First-principles data

With r2SCAN+U, we obtain for InTaF6 (R-3, no. 148) a calculated band gap E_g of 4.09 eV. With r2SCAN meta-GGA, we obtain for U2W2C3 (C2/m, no. 12) a largest site-resolved magnetic moment of 1.45 Bohr magnetons, a saturation magnetisation μ_0M_s of 0.00 T, a modulus of the electron spin polarization P(E_F) of 0.0 % and a lowest energy among non-FM spin configurations, referenced to FM of -15 meV per magnetic atom. Calculations on Cs2PtP2 (Cmcm, no. 63) with r2SCAN+rVV10 yield a density of 5.57 g/cm³, a formation energy with respect to competing phases of -17 meV atom⁻¹ and a cohesive energy E_c of 3.64 eV atom⁻¹. With r2SCAN meta-GGA, we obtain for diopside (CaMgSi2O6) (C2/c, no. 15) a formation energy of -3.19 eV atom⁻¹. As measured, it has a formation enthalpy of -3201 kJ/mol, or -3.318 eV/atom (298.15 K, critical compilation of experimental data). With r2SCAN+U, we obtain for NaMn2FeO4 (I-4, no. 82) a largest site-resolved magnetic moment of 4.01 Bohr magnetons, a saturation magnetisation μ_0M_s of 0.55 T and a lowest energy among non-FM spin configurations, referenced to FM of -217 meV per magnetic atom. Calculations on ZnAl2Se4 (I-4) with DD-r2SCANH with spin-orbit coupling yield a calculated band gap E_g of 3.78 eV. As measured, it has a band gap of 3.68 eV (single crystal, 10 K, direct, from A exciton series limit, E||c, excitonic reflection spectra). Calculations on La2CrO4 (I4/mmm, no. 139) with r2SCAN+U yield a largest site-resolved magnetic moment of 2.94 Bohr magnetons, a saturation magnetisation μ_0M_s of 0.00 T and a lowest energy among non-FM spin configurations, referenced to FM of -92 meV per magnetic atom. With r2SCAN meta-GGA, we obtain for MgNiPdIn (F-43m, no. 216) an atomic volume of 15.6 Å³ per atom.